Simulation summary

According to GGA-PBE, AlRu4NbTi2 (R-3m, rhombohedral) has a density of states within about 0.2 eV of the Fermi level of 0.183 states/eV per atom.
According to GGA-PBEsol, CaCu5-type Cu5Y (P6/mmm, hexagonal) has a density of states within about 0.2 eV of the Fermi level of 0.562 states/eV per atom.
At the GGA-PBEsol level, CoFe2MnGe2 (P3m1, trigonal) shows a density of states within about 0.2 eV of the Fermi level of 0.627 states/eV per atom, a spin polarisation near the Fermi level of 70.27 % and a largest spin moment on one atom of 2.764 μB.
At the DFT-LDA level, Al5Ni3CoRu (Amm2, orthorhombic) shows a density of states within about 0.2 eV of the Fermi level of 0.570 states/eV per atom, a spin polarisation near the Fermi level of -1.31 % and a largest spin moment on one atom of 0.178 μB.
At the GGA-PBEsol level, VNbTi2Si4 (Pmmm, orthorhombic) shows a density of states within about 0.2 eV of the Fermi level of 0.579 states/eV per atom.
At the GGA-PBEsol level, KBiHf2Se6 (P4/mmm) (remark: doubtful) shows a density of states within about 0.2 eV of the Fermi level of 0.152 states/eV per atom.
According to vdW-DF, Nb5Te4 (I4/m) has a density of states within about 0.2 eV of the Fermi level of 0.627 states/eV per atom.
At the GGA-PBE level, ZrSiS4 (Cmmm, orthorhombic) shows a density of states within about 0.2 eV of the Fermi level of 0.132 states/eV per atom.
At the GGA-PBEsol level, hcp Hf (P63/mmc) shows a density of states within about 0.2 eV of the Fermi level of 0.821 states/eV per atom, a shear modulus (Hill average) of 55.61 GPa, a Young's modulus (Hill average) of 143.7 GPa, an elastic constant C11 of 189.4 GPa, an elastic constant C12 of 76.49 GPa and an elastic constant C13 of 74.25 GPa. Experimentally, it has a shear modulus of 56 GPa (293 K), a Young's modulus of 138 GPa (hcp, 294 K), a C11 of 181 GPa (experimental value quoted from Landolt-Börnstein), a C12 of 77.2 GPa (α, hcp, single crystal, 298 K, adiabatic) and a C13 of 66 GPa (hexagonal, single crystal, 298 K).
At the GGA-PBE level, Fe3PdMn3 (R3, rhombohedral) (remark: doubtful) shows a density of states within about 0.2 eV of the Fermi level of 1.384 states/eV per atom.
According to LAK, IrTiO4 (Cmmm, orthorhombic) has a density of states within about 0.2 eV of the Fermi level of 0.385 states/eV per atom.
According to GGA-PBE, Cu (Fm-3m) has a density of states within about 0.2 eV of the Fermi level of 0.306 states/eV per atom, a mean Fermi velocity of 10.79 10⁵ m/s, a shear modulus (Hill average) of 52.77 GPa, a Young's modulus (Hill average) of 141.2 GPa, an elastic constant C11 of 181.9 GPa and an elastic constant C12 of 127.3 GPa. When Cu (Fm-3m) is measured, the shear modulus is 46 GPa (fcc), the Young's modulus is 129.8 GPa (298 K, OFHC grade), the C11 is 168.4 GPa (fcc) and the C12 is 121.4 GPa (single crystal, 300 K).